HfAuCuAl (space group F-43m)
functional: HSE06
volume per atom: 16.5 Å^3/atom

B2 TiRu (space group Pm-3m)
functional: vdW-DF2
volume per atom: 15.5 Å^3/atom
experiment: volume 14.42 Å³/atom (diffraction)

ordered Sn0.25Ge0.75 (space group Cmcm)
functional: PBEsol
remark: without LO-TO splitting
highest-frequency Γ mode without LO–TO splitting: 262 1/cm

CoIrW2 (space group P4/mmm)
functional: HSEsol
electronic density of states near the Fermi level (within about 0.2 eV): 0.327 states/eV per atom
mean Fermi velocity ⟨vF⟩: 9.003 10⁵ m/s
isotropic shear modulus μ (Hill approximation): 195.6 GPa
polycrystalline Young's modulus (Hill): 496.6 GPa
elastic stiffness c11: 755.5 GPa
elastic stiffness c12: 107.9 GPa